cubic Nd2MnGa6 (Fm-3m, cubic); r2SCAN; average volume per atom 19.4 Å3/atom
rhombohedral MgSb2Te4 (R-3m, rhombohedral); r2SCAN; average volume per atom 32.2 Å3/atom
rhombohedral HgBiAs (R3m, rhombohedral); r2SCAN+rVV10; average volume per atom 29.4 Å3/atom
monoclinic Ga2AlAsSe3 (Cm, monoclinic); HSEsol; average volume per atom 23.9 Å3/atom
rhombohedral zinc orthogermanate (R-3, rhombohedral); r2SCAN; average volume per atom 13.3 Å3/atom [measured: volume = 13.41 Å³/atom (diffraction)]
orthorhombic LaIn4 (Cmmm, orthorhombic); r2SCAN; average volume per atom 27.0 Å3/atom
tetragonal CdAu2O4 (I41/a, tetragonal); r2SCAN+U; average volume per atom 12.7 Å3/atom
LiAlSnSe4 (I-4); r2SCAN+rVV10; average volume per atom 26.1 Å3/atom
rhombohedral NiHfF6 (R-3, rhombohedral); r2SCAN; average volume per atom 14.1 Å3/atom
rhombohedral CuFeO3 (R-3, rhombohedral); PBE0; average volume per atom 9.7 Å3/atom
rhombohedral CdAlBiTe (R3m, rhombohedral); HSE06; average volume per atom 33.5 Å3/atom
rhombohedral SrGa2P2 (R-3m, rhombohedral); rev-vdW-DF2; average volume per atom 22.5 Å3/atom
tetragonal ZnGa2GeN4 (I-42m, tetragonal); r2SCAN+rVV10; average volume per atom 11.3 Å3/atom
triclinic IrP3O9 (P-1, triclinic); HSE06; average volume per atom 14.4 Å3/atom
Y6RuO12 (R-3); r2SCAN; average volume per atom 13.4 Å3/atom
orthorhombic inverse perovskite Sr3SiO; r2SCAN+rVV10; average volume per atom 25.4 Å3/atom [measured: volume = 25.54 Å³/atom (diffraction)]